r²SCAN predicts that the (101̄1) surface plane of CoNiAs₂ (space group P3̄m1, No. 164) has a work function of 4.92 eV.
r²SCAN gives Y₂PS (space group R3̄m, No. 166) a formation energy of -2.14 eV/atom.
r2SCAN+rVV10 gives the (010) surface plane of Nb₂O₂(Se₂O₅)(SeO₃)₂ (space group Pc, No. 7) a surface energy of 0.75 J/m2.
r²SCAN gives La₃IrCu₅ (space group P6̄m2, No. 187) a bulk modulus of 79 GPa.
PBEsol ΔSCF, scaled to measurement gives NaYSe₂ (space group R3̄m, No. 166) an estimated energy of Ce³⁺'s lowest 4f-5d absorption of 2.70 eV.
r2SCAN+rVV10 gives strontianite (SrCO₃) a formation energy of -2.51 eV/atom. Measurements on it find a formation enthalpy of -1220.1 kJ/mol (298 K).
HSE gives CsRbS (space group P4/nmm) a theoretical least direct gap of 3.16 eV.
HSE predicts that Cd₆SiTe₈ (space group F4̄3m, No. 216) has a theoretical band gap of 0.86 eV.
r2SCAN+U predicts that Sr4Ca3HgCo4(PO4)8 (space group P1) has a formation energy of -2.70 eV/atom.
r²SCAN predicts that MoCd₈Zn₇Si₁₆P₃₂ (space group I4̄, No. 82) has a formation energy of -0.29 eV/atom.
HSE gives Ga₂₇Sb₂₆N (space group P1, No. 1) a density of 5.57 g/cm³ and an energy above competing phases of 46 meV/atom.
r²SCAN predicts that the (116) surface of SrPd2Zn2 (space group I4/mmm) has a surface energy of 1.00 J/m2.
G0W0 from r2SCAN predicts that Al2(CN2)3 (space group R-3c) has a theoretical band gap by G0W0 of 5.55 eV.
r²SCAN predicts that HfFeSi (space group Pnma, No. 62) has a density of 9.77 g/cm³, an energy above competing phases of -61 meV/atom, a cohesive energy of 5.95 eV/atom and a states at Fermi level of 0.20 per eV per atom.
r2SCAN+rVV10 predicts that CuCd2GaTe4 (space group I-42m) has an electrons' distance to the next band at their edge of 1.49 eV, a holes' least distance to the next band, among the states near their edge of 0.00 eV, a hole mass in the lightest direction of 0.63 mₑ, a hole mass in the heaviest direction of 0.64 mₑ, a distance from the holes' edge to the other spin's of 0.00 eV and a holes' distance to the next band at their edge of 0.00 eV.
r²SCAN predicts that KSrNb₂O₆ (space group Fm3̄m, No. 225) has a density of 5.24 g/cm³, an energy above competing phases of 7 meV/atom, a cohesive energy of 6.23 eV/atom and a states at Fermi level of 0.18 per eV per atom.
band alignment (HSE06, as a correction to r2SCAN+rVV10) predicts that the (100) surface plane of Ga₄SnSb₂Se (space group I4̄2m, No. 121) (remark: about 0.4 eV more on a face of like energy) has a limiting barrier from silicon by HSE06 of -1.05 eV and a barrier for holes from silicon by HSE06 at the most stable face of -1.05 eV.
r²SCAN gives thortveitite-type In₂Si₂O₇ an elongation of the equilibrium shape of 1.12, a flatness of the equilibrium shape of 1.28, a share of the equilibrium shape on its main form of face of 51 %, a mean surface energy of the equilibrium shape of 1.187 J/m², a formation energy of a 5 nm particle of -2.393 eV per atom and a sphericity of the equilibrium shape of 0.90.
r2SCAN+rVV10 predicts that the (110) surface plane of Cd₃ZnTe₄ (space group P4̄3m, No. 215) has a surface energy of 0.38 J/m2.
r²SCAN gives Gd₂Si₂O₇ (space group P2₁/c, No. 14) (remark: the magnetic order is undecided) a net magnetic moment of 0.00 μB/atom.
r²SCAN gives La₂HfSe₅ (space group Pnma, No. 62) a shear modulus of 34 GPa and a Young's modulus of 88 GPa.
r²SCAN gives ZrNi₄As₂ (space group P4₂/mnm, No. 136) a shear modulus of 72 GPa and a Young's modulus of 192 GPa.
HSE predicts that Ba₂PbO₃ (space group P1̄, No. 2) has a theoretical least direct gap of 3.73 eV.
r²SCAN gives La₆WO₁₂ (space group R3̄, No. 148) a density of 6.59 g/cm³, an energy above competing phases of -14 meV/atom and a cohesive energy of 6.96 eV/atom.